Relaxed structures from a DFT study of Re on Zr's site in ZrO2 (P42/nmc)

They can include metastable forms and reference structures, such as a clean host or a free molecule. Learned potentials proposed many of the starting structures, and made any amorphous part.

A periodic cell (O40ReZr19, charge +1, atomic moments summing to 1.9 μB), relaxed in r2SCAN with forces of up to 0.12 eV/Å left:
60
Lattice="3.6008 7.2017 -5.2272 3.6008 7.2017 5.2272 7.2017 -3.6008 -5.2272" pbc="T T T"
O 9.938 2.806 -8.088
O 8.082 4.486 -7.566
Zr 6.318 4.492 -6.515
Zr 9.942 4.482 -6.536
O 6.253 2.708 -5.463
O 9.951 2.693 -5.464
O 6.291 6.293 -5.507
O 13.458 9.939 -5.475
O 9.94 6.274 -5.447
O 8.073 0.919 -4.971
O 4.404 4.498 -4.972
O 8.127 4.481 -4.97
O 8.1 8.087 -4.918
O 11.774 8.077 -4.944
Zr 8.141 -0.865 -3.92
Zr 4.505 2.728 -3.894
Zr 8.102 2.699 -3.888
Zr 4.513 6.286 -3.928
Zr 8.065 6.263 -3.92
Zr 11.65 6.313 -3.875
Zr 8.092 9.917 -3.928
Zr 11.704 9.902 -3.92
O 2.685 2.622 -2.904
O 9.908 2.607 -2.864
O 6.297 2.795 -2.864
O 6.293 6.081 -2.924
O 9.87 9.798 -2.86
O 6.312 10.129 -2.928
O 6.357 -1.031 -2.841
O 9.849 6.433 -2.842
O 4.566 0.882 -2.33
O 8.041 0.935 -2.339
O 4.441 4.457 -2.348
O 8.165 4.471 -2.341
O 4.715 8.097 -2.262
O 7.892 8.114 -2.258
O 11.727 8.12 -2.339
O 8.165 11.75 -2.348
Zr 6.303 4.462 -1.353
Zr 6.304 11.743 -1.354
Zr 2.703 0.901 -1.345
Zr 2.689 4.509 -1.287
Zr 9.872 8.122 -1.308
Zr 6.314 0.873 -1.234
Zr 9.893 4.529 -1.235
Re 6.305 8.101 -1.113
O 2.713 2.709 -0.281
O 6.295 6.371 -0.315
O 6.306 9.831 -0.317
O 6.347 2.665 -0.247
O 9.866 6.329 -0.219
O 0.902 0.914 0.307
O 4.595 4.504 0.255
O 8.028 4.526 0.283
O 4.577 8.102 0.271
O 8.021 8.101 0.274
Zr 4.5 6.273 1.333
Zr 8.157 6.289 1.355
O 6.318 6.382 2.325
O 4.44 8.122 2.898

A periodic cell (O40ReZr19, atomic moments summing to 1 μB), relaxed in r2SCAN with forces of up to 0.18 eV/Å left:
60
Lattice="3.6008 7.2017 -5.2272 3.6008 7.2017 5.2272 7.2017 -3.6008 -5.2272" pbc="T T T"
O 9.923 2.778 -8.094
O 8.093 4.497 -7.555
Zr 6.335 4.498 -6.502
Zr 9.975 4.492 -6.546
O 6.277 2.704 -5.475
O 9.928 2.698 -5.475
O 6.301 6.306 -5.501
O 9.923 6.291 -5.476
O 13.47 9.931 -5.477
O 8.1 0.908 -4.939
O 4.436 4.507 -4.943
O 8.102 4.494 -4.939
O 8.099 8.095 -4.945
O 11.757 8.085 -4.932
Zr 8.142 -0.89 -3.912
Zr 4.495 2.721 -3.906
Zr 8.102 2.7 -3.892
Zr 4.513 6.313 -3.907
Zr 8.064 6.289 -3.91
Zr 11.667 6.304 -3.895
Zr 8.091 9.89 -3.907
Zr 11.704 9.902 -3.909
O 6.342 -0.989 -2.865
O 2.683 2.631 -2.896
O 9.913 2.631 -2.869
O 6.292 2.772 -2.87
O 6.293 6.102 -2.909
O 9.864 6.39 -2.866
O 9.883 9.826 -2.866
O 6.311 10.104 -2.911
O 4.547 0.894 -2.344
O 8.06 0.94 -2.316
O 4.441 4.454 -2.32
O 8.147 4.467 -2.318
O 4.649 8.086 -2.306
O 7.958 8.12 -2.303
O 11.714 8.108 -2.328
O 8.165 11.754 -2.321
Zr 2.703 0.901 -1.344
Zr 6.307 0.89 -1.26
Zr 2.67 4.505 -1.275
Zr 6.29 4.477 -1.334
Zr 9.901 4.512 -1.261
Zr 9.834 8.112 -1.317
Zr 6.317 11.729 -1.334
Re 6.303 8.102 -1.111
O 2.702 2.697 -0.274
O 6.285 6.341 -0.292
O 6.32 9.862 -0.292
O 6.336 2.672 -0.249
O 9.884 6.312 -0.249
O 4.513 8.104 0.248
O 8.089 8.099 0.25
O 0.902 0.907 0.282
O 4.564 4.496 0.285
O 8.046 4.518 0.295
Zr 4.509 6.28 1.322
Zr 8.141 6.298 1.333
O 6.321 6.372 2.331
O 4.459 8.111 2.883

A periodic cell (O40ReZr19, charge +2, atomic moments summing to 1 μB), relaxed in r2SCAN with forces of up to 0.19 eV/Å left:
60
Lattice="3.6008 7.2017 -5.2272 3.6008 7.2017 5.2272 7.2017 -3.6008 -5.2272" pbc="T T T"
O 9.961 2.817 -8.089
O 8.067 4.45 -7.6
Zr 6.288 4.468 -6.584
Zr 9.872 4.482 -6.478
O 6.301 2.745 -5.455
O 9.908 2.653 -5.455
O 6.279 6.241 -5.538
O 13.453 9.943 -5.473
O 9.891 6.319 -5.432
O 8.024 0.909 -5.005
O 4.344 4.437 -5.029
O 8.182 4.489 -5.004
O 11.823 8.043 -4.983
O 8.031 8.109 -4.897
Zr 8.132 -0.87 -3.957
Zr 4.504 6.214 -3.984
Zr 8.075 6.266 -3.957
Zr 8.102 9.985 -3.983
Zr 4.528 2.679 -3.891
Zr 8.103 2.698 -3.921
Zr 11.613 6.304 -3.856
Zr 11.705 9.899 -3.924
O 2.688 2.621 -2.949
O 6.29 6.174 -2.93
O 9.848 9.782 -2.862
O 6.316 10.036 -2.935
O 6.375 -1.064 -2.816
O 9.898 2.616 -2.846
O 6.308 2.78 -2.847
O 9.832 6.461 -2.816
O 8.05 0.91 -2.388
O 4.473 4.475 -2.41
O 8.157 4.489 -2.39
O 11.742 8.15 -2.373
O 8.135 11.728 -2.41
O 4.568 0.871 -2.31
O 4.709 8.108 -2.208
O 7.899 8.1 -2.207
Zr 2.719 4.531 -1.357
Zr 6.319 4.455 -1.377
Zr 6.288 11.745 -1.377
Zr 2.704 0.9 -1.313
Zr 6.335 0.877 -1.256
Zr 9.872 4.522 -1.255
Re 6.304 8.099 -1.273
Zr 9.937 8.119 -1.25
O 6.288 6.477 -0.404
O 6.323 9.72 -0.406
O 2.729 2.758 -0.314
O 6.358 2.657 -0.246
O 9.92 6.28 -0.205
O 4.66 4.561 0.199
O 7.985 4.555 0.244
O 0.975 0.889 0.33
O 4.422 8.115 0.304
O 8.185 8.083 0.304
Zr 4.477 6.318 1.338
Zr 8.195 6.294 1.372
O 6.317 6.377 2.28
O 4.439 8.128 2.918
